PBEsol predicts that monoclinic ordered CuAlS0.5Se1.5 in C2 has a theoretical band gap of 1.12 eV.
PBEsol predicts that In3GaTe2Se2 in F222 (+1.5% biaxial strain in the (010) plane) has a theoretical band gap of 0.00 eV.
GLLB-SC predicts that orthorhombic TiGeO4 in Pmmm (+1% [100] uniaxial strain) has a theoretical band gap of 3.11 eV.
In experiments on MnCdTe2 (alloy, F-43m), the band gap is 2.1 eV (293 K, optical absorption edge). RPBE predicts that trigonal MnCdTe2 in P-3m1 has a theoretical band gap of 0.00 eV.
HSE06 predicts that tetragonal Ba2TiSnO6 in P4/mmm (-1% [001] uniaxial strain) has a theoretical band gap of 3.93 eV.
PW91 gives cubic Na3SI in Pm-3m (R32 starting configuration) a theoretical band gap of 2.49 eV.
HSE06@PBE predicts that triclinic La3SiI5 in P-1 has a theoretical band gap of 0.78 eV.
RPBE predicts that trigonal Al2NP in P3m1 ((0001) in-plane biaxial strain of -1.2%) has a theoretical band gap of 0.00 eV.
PBE+D3(BJ) gives trigonal Ga2InB3N6 in P3m1 a theoretical band gap of 0.00 eV.
HSE06@PBE gives rhombohedral ordered NaTa0.5Nb0.5O3 in R-3 a theoretical band gap of 4.14 eV.
PBE predicts that orthorhombic LiH2OCl in Cmcm ((100) in-plane biaxial strain of -0.75%) has a theoretical band gap of 5.42 eV.
PBE gives Ag3Ga5 in Amm2 (on the lattice of Ag3Al5) a theoretical band gap of 0.00 eV.
HSE06 gives tetragonal AlBP2 in P-4m2 a theoretical band gap of 1.33 eV.
In experiments on WC (P-6m2) at ambient pressure, the band gap is 0 eV (a metal, no gap). LDA predicts that hexagonal tungsten carbide (at 10 gigapascals) has a theoretical band gap of 0.00 eV.
GW (G0W0@PBE) predicts that orthorhombic In2AlP2As in Imm2 (-3% [010] uniaxial strain) has a theoretical band gap of 1.65 eV.
revPBE predicts that a freestanding sheet of MoSSe has a theoretical band gap of 1.46 eV.
PBE0@PBE gives a sheet of WSe2 a theoretical band gap of 2.82 eV.
HSEsol predicts that hexagonal copper indium oxide (CuInO2) in P63/mmc (in the unit cell of CuGaO2) has a theoretical band gap of 2.35 eV.
In the lab, unstrained GeTe (distorted rock salt, R3m) shows a band gap of 0.6 eV. LDA gives gamma-GeTe in Pnma (-1% biaxial strain in the (001) plane) a theoretical band gap of 0.32 eV.
PBE predicts that a freestanding sheet of ZrMoS4 (under an in-plane biaxial strain of +1.2%) (remark: doubtful: the gap is so narrow that the bands may be crossed or inverted) has a theoretical band gap of 0.02 eV.
HSE06 gives Ba2YGaS5 in Cmc21 (-1.5% biaxial strain in the (010) plane) a theoretical band gap of 2.83 eV.
HSE03 gives monoclinic Ti3SiO8 in P2/m ((001) in-plane biaxial strain of -1.2%) a theoretical band gap of 2.78 eV.
r2SCAN gives orthorhombic GeSc2SeTe3 in Imm2 (+0.8% [010] uniaxial strain) a theoretical band gap of 0.45 eV.
As measured, In0.25Ga0.75N (alloy, P63mc) has a band gap of 2.55 eV (film, 105 nm, 295 K, optical transmission). PBEsol+D3(BJ) gives trigonal ordered In0.25Ga0.75N in P3m1 a theoretical band gap of 0.31 eV.
PBE0@PBE gives RbYCdN2 in P222 (-2.4% biaxial strain in the (100) plane) a theoretical band gap of 1.91 eV.
HSE06@PBE gives monoclinic ordered Ge1.5Si1.5N4 in C2 (-4.5% [001] uniaxial strain) a theoretical band gap of 4.25 eV.
As measured, TiO2 (Pbcn) has a band gap of 3.18 eV (powder, nanostructure, valence-loss EELS and UV-VIS diffuse reflectance). PBEsol gives α-PbO2-type titania (-0.5% [001] uniaxial strain) a theoretical band gap of 2.69 eV.
HSE06 gives trigonal YLuO3 in P3m1 ((0001) in-plane biaxial strain of +3.6%) a theoretical band gap of 5.65 eV.
r2SCAN gives SnSi6C3 in Cm (at 9 GPa) a theoretical band gap of 0.00 eV.
Experiment gives K3Sb (Fm-3m) a band gap of 1.4 eV (cubic, p-type). r2SCAN gives cubic potassium antimonide a theoretical band gap of 1.33 eV.
PBEsol predicts that orthorhombic LiIrAu in Imma (-2.4% [100] uniaxial strain) has a theoretical band gap of 0.00 eV.
PBE+D3(BJ) predicts that tetragonal hafnium silicon telluride (HfSiTe) in P4/nmm (-3% [110] uniaxial strain) has a theoretical band gap of 0.00 eV.